DFT results

| formula | space group | system | observed | functional | remark | result |
|---|---|---|---|---|---|---|
| ZrN | Cmcm | neutral N vacancy, under +2.25% of biaxial strain in the (10-10) plane, 32-atom cell | - | DFT (PBE) | - | N(E) within ~0.4 eV of EF 0.343 states/eV per atom |
| gamma-CuI | F-43m | (110) surface, 18.9 Å film | bulk CuI (F-43m): band gap 2.95 eV (298 K) | HSE03 | - | computed Eg^dir 2.622 eV |
| SnNa4O3 | P1, #1 | neutral Na monovacancy (site 4 of 4), 32-atom supercell, referenced to the pure elements | - | MACE-MPA-0 (machine-learned potential) | - | ΔEf 1.29 eV |
| SnPtMgLi | F-43m, #216 | neutral Mg on the Sn site, 32-atom supercell, referenced to the pure elements | - | MACE-MPA-0 (machine-learned potential) | - | ΔEf 0.05 eV |
| zinc-blende Sn0.5Ge0.5 | - | (110) face, 4.3 Å thick hydrogen-passivated film | - | DFT (PBEsol) | - | computed electronic band gap 1.50 eV |
| Cu3InO2 | R-3m, #166 | - | - | MACE-MPA-0 (machine-learned potential) | without LO-TO splitting | highest optical phonon frequency at Γ 610 cm-1 |
| GaAu2Li4P | Cm, #8 | - | - | PET-OMat-S (machine-learned potential) | - | cell volume per atom 14.7 Å3/atom |
| WTiO5 | Pmn21, #31 | (100) face, 7.6-Å-thick slab | - | DFT (r2SCAN) | - | computed Eg^dir 2.781 eV |
| Sn2HfTe2S3Se | - | 2D sheet | - | DFT (PBE) | doubtful | E_vac − EF 5.33 eV |
| A-type lutetium(III) oxide | - | (0001) face, 17.2-Å-thick slab | bulk Lu2O3 (Ia-3): band gap 5.5 eV (optical edge) | PBE+D3(BJ) | - | computed electronic band gap 3.78 eV |
| CdPbSeTe | R3m, #160 | (11-20) face, 8.7-Å-thick slab | - | DFT (PBE) | - | ionization energy 5.11 eV |
| ordered W0.25Mo0.75Te2 | P-6m2, #187 | neutral Te monovacancy (site 4 of 4), periodic cell with 36 atoms | - | rev-vdW-DF2 | - | computed widest DOS gap near the Fermi level EF 0.458 eV; computed energy gap between occupied and unoccupied states 0.458 eV |
| VHfO4 | Pc, #7 | - | - | WC | - | N(E) within ~0.4 eV of EF 0.357 states/eV per atom; spin polarization around the Fermi energy 99.00 %; largest atomic spin magnetic moment 0.992 Bohr magnetons |
| MoTi4N5 | C2/m, #12 | S on the N site (next to 2 Mo and 4 Ti), 1/15 substitution | - | DFT (r2SCAN) | - | N(E) within ~0.4 eV of EF 0.394 states/eV per atom |
| löllingite (iron diarsenide) | - | neutral Fe monovacancy, 24-atom supercell, Fe-rich conditions | - | PET-OMat-S (machine-learned potential) | - | ΔEf 2.00 eV |
| SnZnAsSb | R3m, #160 | (11-20) face, 10.6-Å-thick slab | - | BLYP | doubtful: it includes the strain energy of another functional's geometry | γ_surf 0.27 J/m^2 |